Computed values

* PbSrNF (R3m): PBE computed smallest direct gap 1.554 eV
* Ge₂SSe (Pmn2₁), -1% uniaxial strain along [100]: LDA computed smallest direct gap 1.000 eV [experimental value: unstrained Ge2SSe (alloy, Pnma): smallest direct gap 1.38 eV (polarised absorption and photoreflectance)]
* yttrium niobate (YNbO₄) (I4₁/a), on the lattice of YVO4: HSE06 computed smallest direct gap 5.804 eV [experimental value: YNbO4 (C2/c): optical gap 4.4 eV (at an unstated temperature, from Tauc plots of transmittance, on a single crystal)]
* vanadium oxyphosphate (VPO₅) (C2/c): HSE06 computed smallest direct gap 2.331 eV
* Ca2LaTaO6 (Pmm2): HSE06 computed smallest direct gap 4.020 eV
* MgGeSn₂N₄ (C2), +3% shear strain between [001] and [010]: PBE+D3 computed smallest direct gap 0.953 eV
* KAgO (I4/mmm), +3% shear strain between [110] and [001]: HSE06@PBE computed smallest direct gap 2.966 eV
* SnSi₅Ge₆ (Pm), +5.4% shear strain between [010] and [100]: r2SCAN computed smallest direct gap 0.430 eV